| crystal | symmetry | system | method | remark | result | observed |
|---|---|---|---|---|---|---|
| γ-magnesium orthogermanate | - | at 6 GPa | rigid-ion Morse (force field) | - | mean atomic volume 10.0 Å^3/atom | Mg2GeO4 (Fd-3m) at ambient pressure: volume = 10.01 Å³/atom (diffraction) |
| NaAu$_{3}$TiS$_{4}$ | P$\bar{4}$3m, #215 | - | GGA-PBEsol | - | isotropic Poisson ratio (VRH) 0.351; isotropic aggregate V$_{P}$ 3.418 km s⁻¹; polycrystalline transverse sound velocity 1.637 km s⁻¹; θ$_{D}$ from elastic constants 193.7 K | - |
| W$_{2}$Al | P6$_{3}$/mmc, #194 | - | r2SCAN meta-GGA | - | mean atomic volume 15.3 Å^3/atom | - |
| Pb$_{4}$Hg$_{2}$Se$_{4}$TeS | Cm, #8 | - | HSE06 hybrid DFT | - | theoretical smallest valence-to-conduction band gap at the same k-point 1.027 eV; directional harmonic mean hole mass ⟨1/m$_{h}$*⟩⁻¹ 0.371 mₑ | - |
| Si3CSn2 | Imm2 | -0.75% biaxial strain in the (100) plane | PET-OMAD-S (machine-learned potential) | - | minimum optical phonon frequency ω$_{min}$ at the Γ point (imaginary modes negative) 53.41 1/cm | - |
| Hf$_{2}$Ti$_{2}$N$_{3}$ | Imm2, #44 | - | GGA-PBEsol | - | isotropic shear modulus μ (Hill approximation) 129.4 GPa; modulus of elasticity (Hill average) 328.4 GPa; isotropic Poisson ratio (VRH) 0.269; isotropic aggregate V$_{P}$ 6.435 km s⁻¹; polycrystalline transverse sound velocity 3.620 km s⁻¹; θ$_{D}$ from elastic constants 525.5 K | - |
| Cd$_{2}$ScGe | P4/mmm, #123 | - | PET-OMat-S (machine-learned potential) | - | bulk modulus 66 GPa | - |
| In3AuAs4 | I-42m | - | r²SCAN+SOC | - | N(E) within ~0.2 eV of E$_{F}$ 0.503 states/eV per atom | - |
| Ni$_{2}$CuAl$_{3}$ | Cmmm, #65 | - | PET-OMat-S (machine-learned potential) | - | isotropic shear modulus μ (Hill approximation) 64.25 GPa; modulus of elasticity (Hill average) 167.8 GPa; isotropic Poisson ratio (VRH) 0.306; isotropic aggregate V$_{P}$ 6.261 km s⁻¹; polycrystalline transverse sound velocity 3.311 km s⁻¹; θ$_{D}$ from elastic constants 476.5 K | - |
| Rb$_{4}$Br$_{3}$I | Cmmm, #65 | - | GGA-PBEsol | - | mean atomic volume 42.2 Å^3/atom | - |
| Y$_{2}$SiTe | C2/m, #12 | - | LDA (VWN) | - | N(E) within ~0.4 eV of E$_{F}$ 0.336 states/eV per atom | - |
| LaPd$_{3}$Au$_{2}$ | P6/mmm, #191 | - | MS-B86bl | - | N(E) within ~0.2 eV of E$_{F}$ 0.405 states/eV per atom | - |
| KYF4 | P4/mmm | - | GW (G0W0@r²SCAN) | - | theoretical band-gap energy 10.16 eV | - |
| sodium hydrogen selenide | I4mm, #107 | - | vdW-DF2 | - | formation enthalpy -0.68 eV atom⁻¹ | NaHSe (II, R-3m): formation enthalpy = -27.8 kcal/mol |
| Ba$_{3}$Ca | P$\bar{6}$m2, #187 | - | HISS | doubtful | average Fermi velocity 2.042 10⁵ m/s | - |
| RbCeS$_{2}$ | R$\bar{3}$m, #166 | uniaxial strain ε = -1.2% along [1$\bar{1}$00] | GGA-PBEsol | - | minimum optical phonon frequency ω$_{min}$ at the Γ point (imaginary modes negative) 71.43 1/cm | - |
| gamma-TiAl | P4/mmm | - | GGA-PBEsol | - | mean atomic volume 15.8 Å^3/atom | - |
| SnGeSi$_{4}$ | P3m1, #156 | at 2 GPa | PBE0-1/3 | - | theoretical smallest valence-to-conduction band gap at the same k-point 2.069 eV | - |
| Ga2Al3As5 | Cm | -1.6% uniaxial strain along [100] | r2SCAN meta-GGA | - | minimum optical phonon frequency ω$_{min}$ at the Γ point (imaginary modes negative) 75.65 1/cm | - |
| ZrVS$_{3}$Se | P3m1, #156 | - | HSE06 hybrid DFT | - | largest on-site spin moment 1.255 Bohr magnetons | - |
| Si4GeSn3 | Cmm2 | +4.5% biaxial strain in the (001) plane, other dimensions held | GFN1-xTB (tight binding) | - | minimum optical phonon frequency ω$_{min}$ at the Γ point (imaginary modes negative) 45.70 1/cm | - |
| LaYCu$_{2}$Al$_{6}$ | Amm2, #38 | - | r2SCAN meta-GGA | without LO-TO splitting | top zone-centre optical mode 362 1/cm | - |
| Ti$_{5}$Pt$_{3}$ | Cmmm, #65 | - | r2SCAN meta-GGA | - | mass density 10.86 g cm⁻³; average nearest-neighbor distance 2.740 angstrom; lattice parameter along the a axis 7.839 angstrom; b lattice parameter 8.192 angstrom; unit-cell edge length c 3.929 angstrom; average distance from the Ti site to its first coordination shell 2.812 angstrom | - |
| MgCd$_{3}$S$_{4}$ | P3m1, #156 | - | GLLB-SC | - | theoretical band-gap energy 2.90 eV | - |